## Li₄AgNa₃S₄ (space group P4̄3m, #215)
PET-OMAD-S (machine-learned potential) results
VRH shear modulus G: 9.91 GPa
E_VRH: 27.24 GPa
maximum zone-centre vibrational frequency of the computational cell: 347.9 1/cm
ΔH_mix relative to NaLiS (F4̄3m) and AgLiS (F4̄3m): 5.387 meV per atom
ν (Hill average): 0.374
polycrystalline P-wave velocity: 4.472 km s⁻¹

## HfNbS4 (space group P-3m1), Sb substituting for Nb, 1 in 4
PBE+D3(BJ) results
density of states N(E) averaged over approximately EF ± 0.4 eV: 0.240 states/eV per atom

## alpha-quartz GeO₂, (0001) surface plane, 11.3 Å film
DFT-PBEsol results
ionisation energy: 8.10 eV

## BiTeI (space group P63mc), sheet, 1 layer
r2SCAN+D4 results
electron effective mass: 0.21 m_e

## GaInN₂ (space group P3m1, #156), substitutional scandium impurity at the indium site, 1 in 9
DFT-PBE results
calculated widest DOS gap near the Fermi level EF: 0.547 eV
calculated electronic gap between occupied and empty levels: 0.547 eV
experimental value: In0.5Ga0.5N (alloy, wurtzite, P63mc): band gap 1.75 eV (film, 295 K, optical absorption)

## AlScN₂ (space group P4/mmm, #123), (110) surface plane, 6.4 Å film
DFT-PBEsol results
surface energy σ: 1.21 J/m2

## Zr₅HfN₆ (space group C2/m, #12), (100) surface plane, 6.9 Å film
DFT-r2SCAN results
work function Φ: 1.98 eV

## MgCd3O4 (space group Cm), (010) surface, 8.9 Å film
DFT-r2SCAN results
remark: doubtful: it includes the strain energy of another functional's geometry
surface energy σ: 0.97 J/m2

## alpha-cristobalite SiO2 (space group P41212), (001) surface, 8.8 Å film
DFT (LDA) results
ionisation energy: 8.41 eV
experimental value: SiO2 (amorphous): ionisation energy 9.4 eV

## Mn₄CdZnS₈ (space group F4̄3m, #216)
PW91 results
remark: doubtful: it includes the strain energy of another functional's geometry
ΔEf: -0.59 eV/atom

## GePbSi₂C₃Sn (space group Cm, #8)
DFT-PBEsol results
mass density: 6.472 g/cm3
mean NN distance: 2.061 Å
a-axis lattice constant: 6.867 Å
length of lattice vector b: 7.222 Å
lattice constant c: 6.101 Å
conventional unit cell angle β: 123.7 deg

## NbTaC₂ (space group P3m1, #156), substitutional molybdenum impurity at the tantalum site, 1 in 9
PET-OMAD-S (machine-learned potential) results
substitution energy: -0.09 eV

## Sn₂TiS₃Se₃ (space group R3, #146), nanosheet, 1 layer
DFT-HSE06 results
remark: doubtful
conduction band minimum below the vacuum level: 5.77 eV

## Al₂GaYN₄ (space group P3m1, #156), neutral nitrogen vacancy (next to 1 Al), 32-atom cell, from the pure elements
MACE-MPA-0+D3(BJ) (machine-learned potential) results
E_f: 3.33 eV

## alpha-V2O5 (space group Pmmn)
PBE+D3(BJ) results
a-axis lattice constant: 3.545 Å
length of lattice vector b: 11.60 Å
lattice constant c: 4.404 Å
experimental value: a = 11.512, b = 4.371, c = 3.564 Å (alpha, orthorhombic layered, Pmnm setting, X-ray diffraction, on the paper's own axes)

## Ba₂OI₂ (space group Ibam, #72), substitutional tellurium impurity at the iodine site, 12.5% Te
DFT-PBE results
a-axis lattice constant: 7.745 Å
length of lattice vector b: 14.02 Å
lattice constant c: 6.832 Å
mean dopant-site bond length (CN = 10): 3.849 Å
volumetric strain based on volume per atom: -0.174 %